Calculated properties

r²SCAN run on MnIr3 (Pm-3m) finished: energy of formation = -0.22 eV per atom
r²SCAN run on Zr8Co7Bi8 (F-43m) finished: energy of formation = -0.38 eV per atom
r²SCAN+rVV10 run on GeSi2C3 (Cmc21) finished: energy of formation = -0.10 eV per atom
r²SCAN run on Ag3AsSe4 (Pmn21) finished: energy of formation = -0.11 eV per atom
HSE06 run on Gd7HfV7SiO32 (I222) finished: energy of formation = -3.11 eV per atom
r²SCAN run on Ba3Sr3In2Ir2O12 (R32) finished: energy of formation = -2.28 eV per atom
r²SCAN run on Li2Al2Ta2O9 (P-3c1) finished: energy of formation = -2.95 eV per atom
r²SCAN run on Ni8Cu6Sb5 (I-4) finished: energy of formation = -0.06 eV per atom
r²SCAN run on Y4MgGeSi2 (I4/mcm) finished: energy of formation = -0.79 eV per atom
HSE06+D3 run on Sr19Ga2Sn19O40 (C2) finished: energy of formation = -2.02 eV per atom
r²SCAN run on ZrTaO4 (P21/c) finished: energy of formation = -3.21 eV per atom
r²SCAN+U run on BaMoO3 (P4/mmm) finished: energy of formation = -2.64 eV per atom [measured: BaMoO3 (Pm-3m): formation enthalpy -1227 kJ/mol (give or take 0.031, at 298 K, by bomb calorimetry and emf)]